Computed values

- Cu2IrMg [P4/mmm]: DFT-r2SCAN calculated energy band gap 0.00 eV
- rhombohedral MgSc$_{2}$SnO$_{6}$ [R3, no. 146], under an applied pressure of 12 GPa: DFT-r2SCAN calculated energy band gap 4.95 eV
- Mo2RhPt [P4/mmm]: DFT-PBEsol calculated energy band gap 0.00 eV
- rhombohedral BaNiSn$_{2}$ [R$\bar{3}$m, no. 166]: DFT-HSE06 calculated energy band gap 0.00 eV
- monoclinic TeSe$_{2}$ [C2/m, no. 12], -4.5% (100) biaxial strain: LMBJ calculated energy band gap 0.82 eV
- La4S2TeSeH4 [C2/m], +1.5% biaxial strain in the (010) plane: DFT-HSE06 calculated energy band gap 2.78 eV
- SrLaZnIn [F-43m]: DFT-PBEsol calculated energy band gap 0.00 eV
- tetragonal AgInTe$_{2}$ [P$\bar{4}$m2, no. 115]: DFT-HSE06 calculated energy band gap 0.67 eV [lab value: AgInTe2 (I-42d): band gap = 0.96 eV]
- TaPt5 [Cmmm], at 4 GPa: DFT-PBEsol calculated energy band gap 0.00 eV
- tetragonal Al$_{2}$PSb [P$\bar{4}$m2, no. 115], -1% (110) biaxial strain: DFT-PBEsol calculated energy band gap 0.48 eV
- monoclinic TeS$_{2}$ [C2, no. 5], under an applied pressure of 2 GPa: r2SCANh calculated energy band gap 1.62 eV
- Ag2InBS4 [I-4], +3% biaxial strain in the (001) plane, other dimensions held: DFT-r2SCAN calculated energy band gap 1.33 eV
- rhombohedral Ba$_{4}$SiGe [R$\bar{3}$m, no. 166]: DFT-HSE06 calculated energy band gap 0.39 eV
- monoclinic SrZn$_{2}$F$_{6}$ [C2/m, no. 12], (001) plane strained biaxially by +2.4%, remaining dimensions unchanged: DFT-HSE06 calculated energy band gap 6.81 eV
- CsRbScInO4 [P2/m]: DD-RSH-CAM calculated energy band gap 5.57 eV
- monoclinic MgGe$_{4}$Se$_{5}$ [C2/m, no. 12]: DFT-HSE06 calculated energy band gap 0.79 eV
- monoclinic Pb$_{2}$Sn$_{2}$HgS$_{5}$ [Cm, no. 8], +1.5% (010) biaxial strain: DFT-HSE06 calculated energy band gap 1.08 eV
- PtCu2Al4 [Cmmm]: DFT-HSE06 calculated energy band gap 0.00 eV
- cubic Fe$_{3}$PdC [Pm$\bar{3}$m, no. 221]: DFT-HSE06 calculated energy band gap 0.00 eV
- tetragonal HfZr$_{2}$TiO$_{8}$ [I$\bar{4}$2m, no. 121]: DFT-HSE06 calculated energy band gap 5.26 eV
- orthorhombic Cu$_{2}$GeS$_{3}$ [Imm2, no. 44], fixed Cu$_{2}$GeSe$_{3}$ cell: DFT-HSE06 (remark: doubtful) calculated energy band gap 0.24 eV [lab value: unstrained Cu2GeS3 (Cc): band gap = 1.59 eV (exciton photoluminescence)]
- KRbSrZn2Se4 [Cm]: DFT-r2SCAN calculated energy band gap 2.12 eV
- tetragonal Zr$_{2}$InAl [P4/mmm, no. 123]: BLYP calculated energy band gap 0.00 eV
- 1T-HfS$_{2}$ [P$\bar{3}$m1, no. 164], under an applied pressure of 2 GPa: DFT (LDA) calculated energy band gap 0.31 eV [lab value: HfS2 (P-3m1) at ambient pressure: band gap = 1.96 eV (indirect)]
- tetragonal Ta$_{2}$Nb$_{2}$Co$_{4}$SiGe$_{3}$ [I$\bar{4}$2m, no. 121]: DFT-r2SCAN calculated energy band gap 1.34 eV
- trigonal ScInGa$_{2}$N$_{4}$ [P3m1, no. 156]: DFT-HSE06 calculated energy band gap 2.24 eV
- orthorhombic W$_{2}$N [Pnnm, no. 58], fixed Nb$_{2}$N cell: DFT-HSE06 calculated energy band gap 0.00 eV
- CrSn2 [I4/mmm]: optB88-vdW calculated energy band gap 0.00 eV
- Au4CuSn [Cmmm]: DFT-HSE06 calculated energy band gap 0.00 eV
- monoclinic TaRh$_{2}$ [P2$_{1}$/m, no. 11]: DFT-PBEsol calculated energy band gap 0.00 eV
- AlGaSrSe4 [P4/nbm, #125]: DFT (LDA) calculated energy band gap 1.68 eV
- tetragonal Sc$_{2}$HfIn [P4/mmm, no. 123]: HSE12s calculated energy band gap 0.00 eV